Computed values

tetragonal ordered CdS0.5Se0.5(110) surface (I-42d), 6.3 Å thick film / PBEsol / electron affinity 4.13 eV
L12 Al3Ti (Pm-3m) / rev-vdW-DF2 / density of states N(E) averaged over approximately EF ± 0.2 eV 0.583 states/eV per atom / ⟨vF⟩ 5.104 10⁵ m/s
monoclinic Ge2MoSi4Ta2(001) surface (C2), 19.8 Å thick film / vdW-DF-cx / work function φ 4.10 eV
orthorhombic O6Si2Sn (C222) / SG4 (remark: doubtful: the cell and its end members may not have kept one structure) / E_mix (ref. SiO2 and SnO2, both P6222) 2.872 meV/atom
tetragonal AlP(001) surface (P42/mnm), 15.6 Å thick film / HSE06 / calculated band gap 2.48 eV [measured: bulk AlP (F-43m): band gap 2.45 eV (300 K)]
monoclinic AuCaZn2 (P21/m) / PBEsol / density of states N(E) averaged over approximately EF ± 0.4 eV 0.495 states/eV per atom
trigonal Ag2Al2Ga4Mg3 (P-3m1), V_Ga^0 (10-fold site), 44-atom supercell / r2SCAN / density of states N(E) averaged over approximately EF ± 0.4 eV 0.242 states/eV per atom
orthorhombic Cl2CrF (Immm), Br_Cl, 1/16 substitution / r2SCAN+rVV10 / total spin magnetic moment of the cell 0.000 μ_B / highest spin magnetic moment among all atomic sites 2.527 μ_B
cubic NbO6RuSr2 (Fm-3m), Fe_Ru, 1/4 substitution / PBEsol / density of states N(E) averaged over approximately EF ± 0.4 eV 0.372 states/eV per atom / near-EF spin polarization -32.42 % / total spin magnetic moment of the cell 2.664 μ_B / highest spin magnetic moment among all atomic sites 0.878 μ_B
rhombohedral AlAsIn6P6 (R3m) / r2SCAN / unit-cell parameter a 4.151 Å / c-axis lattice parameter 71.30 Å
hexagonal AlBaGe (P-6m2) / PBEsol / unit-cell parameter a 4.347 Å / c-axis lattice parameter 5.079 Å [measured: a = 4.351, c = 5.14 Å (experimental lattice constant quoted from Evans et al.)]
monoclinic ScW5 (C2/m) / PET-OMat-S (machine-learned potential) / volume 16.7 Å³/atom
orthorhombic Mo2TaW(010) surface (Imm2), 9.0 Å thick film / LDA (VWN) (remark: doubtful: it includes the strain energy of another functional's geometry) / γ_surf 3.29 J/m^2
orthorhombic CoPTi (Pnma) / r2SCAN / unit-cell parameter a 6.001 Å / b-axis length 3.532 Å / c-axis lattice parameter 6.788 Å / theoretical density 6.360 g/cc / average distance from each atom to its closest neighbor 2.323 Å / separation of the closest pair of atoms 2.232 Å
tetragonal CdCu2GeSe4 / LC-ωPBE / calculated maximum bandgap in the neighbourhood of the Fermi energy 5.229 eV / calculated E_gap (HOMO-LUMO) 5.229 eV [measured: band gap 1.29 eV (stannite, 300 K, indirect)]
trigonal Ba2Sr7 (P-31m), H_i^0, 27-atom supercell / PBEsol+D3 (remark: doubtful) / total spin magnetic moment of the cell 0.002 μ_B / highest spin magnetic moment among all atomic sites 0.000 μ_B
tetragonal AgAuZr2(110) surface (P4mm), 4.9 Å thick film / PET-OMAD-S (machine-learned potential) / γ_surf 1.48 J/m^2
SrPtAl2Si (I4mm) / r2SCAN / volume 19.6 Å³/atom
tetragonal Mo5NbPt2 (P-4m2) / HSEsol / density of states N(E) averaged over approximately EF ± 0.4 eV 0.718 states/eV per atom
orthorhombic CoCu10Ni5 (Cmmm) / PBEsol / ΔEf 0.06 eV/atom
Hf2Zr3C2N3 (I4/mmm), (110) surface, 6.9 Å film / HSE06 / work function φ 2.56 eV
Ti4NiAgAl6 (Imm2), neutral Al vacancy (site 3 of 6), 24-atom cell, from the pure elements / HSE06 (remark: doubtful: it includes the strain energy of another functional's geometry) / ΔEf 2.44 eV
orthorhombic ordered In0.75Ga0.25As0.5Sb0.125P0.375 (Fmm2) / HSE06 (remark: doubtful: it includes the strain energy of another functional's geometry) / E_mix (ref. In3GaAs2Sb2 and In3GaAs2P2, both Pmm2) 4.914 meV/atom
orthorhombic In3ScZr2(100) surface (Cmmm), 6.6 Å thick film / HSE12+SOC / work function φ 3.87 eV